Q: What does r²SCAN give for CuAl intermetallic [P4_2/mmc]?
A: The basal-plane resistivity due to electron-phonon scattering at 300 K is 8.032 micro-ohm cm, the phonon-limited resistivity along the c axis at 300 K is 5.101 micro-ohm cm, the electron-phonon coupling constant λ is 0.265 and the electronic MFP λ_e (T = 300 K) is 17.30 nm.
Experiment gives CuAl (C2/m) a resistivity of 8.7 μΩ cm (295 K). Experiment gives CuAl (body-centered orthorhombic) a resistivity of 11.4 μΩ cm.

Task: estimate the PET-OMAD-S (machine-learned potential) result for ordered Sc0.5In0.5N [Pmmn] (-3% uniaxial strain along [001]).
Answer: ΔE vs. the undeformed cell 10.19 meV atom⁻¹ and axial stress under uniaxial loading (tensile positive) -9.416 GPa

Q: What does GGA-PBEsol give for Cu2In2Sb [P-3m1]?
A: The incompressibility is 72 GPa.

Task: estimate the r²SCAN result for CuBiW2O8 (copper bismuth tungsten oxide) [P1] (-1% biaxial strain in the (001) plane) (remark: without LO-TO splitting).
Answer: highest optical phonon frequency at Γ 894 cm⁻¹

Q: What does r²SCAN+rVV10 give for SnSe2 [I-42d]?
A: The heat of formation is -0.38 eV atom⁻¹.
In experiments on SnSe2 (P-3m1), the formation enthalpy is -124.7 kJ/mol (298 K).

Q: What does GGA-PBEsol give for ScTiMn4 intermetallic [F-43m]?
A: The c44 is 48.54 GPa, the largest on-site spin moment is 0.428 μ_B, the Voigt-Reuss-Hill Poisson ratio ν_VRH is 0.401, the longitudinal sound velocity v_l (polycrystalline) is 6.222 km/s, the polycrystalline shear wave velocity is 2.527 km/s and the Debye temperature derived from elastic moduli is 364.1 K.

Q: What does rev-vdW-DF2 give for AuNCO [Cmcm]?
A: The mean atomic volume is 15.7 Å³/atom.

Q: What does AM05 give for Ni2AuIn intermetallic [P4/mmm]?
A: The heat of formation is -0.06 eV atom⁻¹.

Q: What does GGA-PBEsol give for HgGaSe2 (mercury gallium selenide) [R-3m]?
A: The heat of formation is -0.31 eV atom⁻¹.

Q: What does r²SCAN give for Co4HfZrGe4 (cobalt hafnium zirconium germanide) [Cmmm]?
A: The density of electronic states g(E) within roughly 0.4 eV on either side of the Fermi level is 0.602 states/eV per atom, the maximum zone-centre vibrational frequency of the computational cell is 345.3 cm⁻¹ and the excess enthalpy over a mechanical mixture of I4/mmm Co2ZrGe2 and I4/mmm Co2HfGe2 is 0.167 meV atom⁻¹.

Q: What does HSE give for Mg3Zn4O7 (magnesium zinc oxide) [R3m] (+3% biaxial strain in the (0001) plane)?
A: The theoretical direct band gap is 2.917 eV.

Q: What does GFN1-xTB (tight binding) give for Ge3C [R3m]?
A: The density of electronic states g(E) within roughly 0.2 eV on either side of the Fermi level is 0.128 states/eV per atom, the Voigt–Reuss–Hill shear modulus is 28.92 GPa, the Hill Young's modulus E_H is 78.64 GPa, the c11 is 117.7 GPa, the c12 is 87.23 GPa and the c13 is 60.28 GPa.